Computed values

Compound & Space group & Case & Theory & Atomic volume [Å³ per atom] & measured \\
\hline
rutile germanium oxide & P42/mnm & (100) biaxial strain, ε = +1% & rigid-ion Morse (force field) & 9.5 & unstrained GeO2 (P42/mnm): volume = 9.26 Å³/atom (diffraction) \\